[HSE] NbMoAl6 (space group C2/m), (010) surface plane, slab thickness = 5.8 Å: calculated band gap Eg = 0.00 eV
[GGA-PBEsol] LaPt2B2C (space group I4/mmm): DOS within ~0.4 eV of EF = 0.359 states/eV per atom
[r²SCAN] Hf5Ti5Ge6 (space group Amm2): a = 5.311 angstrom, lattice parameter b = 13.36 angstrom, lattice constant c = 7.818 angstrom
[r2SCAN+rVV10] CoNi2Al2 (space group I4/mmm): average volume per atom = 11.2 A^3/atom
[r2SCAN+rVV10] Fe2Co3Ga (space group P-3m1): calculated band gap Eg = 0.00 eV
[SevenNet-0 (machine-learned potential)] Rb2MgHF3 (space group Immm): heat of formation = -2.34 eV per atom
[r²SCAN] HfTa2Al2, (100) slab, ~11 Å thick, indexed on the ordered crystal's axes, outermost Al replaced by Ga: workfunction = 4.18 eV
[GGA-PBEsol] Sr3SiO (space group Pnma): average volume per atom = 24.9 A^3/atom; vs experiment: volume = 25.54 Å³/atom (diffraction)
[r²SCAN] TaNbVW (space group F-43m), (110) surface plane, slab thickness = 4.5 Å: surface energy = 2.73 J m-2
[BEEF-vdW] AlSiS3 (space group P-31m): average volume per atom = 19.6 A^3/atom
[EAM (force field)] Cu12AlAg3 (space group Immm) (remark: doubtful: it relaxed to a cell whose proportions differ from the given one's by over 8%): Debye temperature from elastic constants = 237.0 K
[vdW-DF-C09] SrMnIrP2 (space group I-4m2), (100) surface, 7.9 Å film: DOS within ~0.2 eV of EF = 0.578 states/eV per atom, electron spin polarization in an energy window around EF = -45.28 %, maximum local spin moment = 2.582 Bohr magnetons
[GGA-PBEsol] Sc3SbSe2 (space group C2/c): average volume per atom = 21.2 A^3/atom
[HSE] CaV2O5 (space group Pmmn), Sc on the vanadium site, sublattice concentration 1/8 (remark: doubtful: the result may owe much to the strain of another method's geometry): calculated width of the largest electronic gap close to EF = 1.061 eV, calculated ε(lowest unoccupied) − ε(highest occupied) = 1.061 eV
[WC] InCl3, two-dimensional crystal: calculated band gap Eg = 3.89 eV
[HSE] K3Na2I5 (space group Immm), (010) surface plane, slab thickness = 3.4 Å: electron affinity = 1.60 eV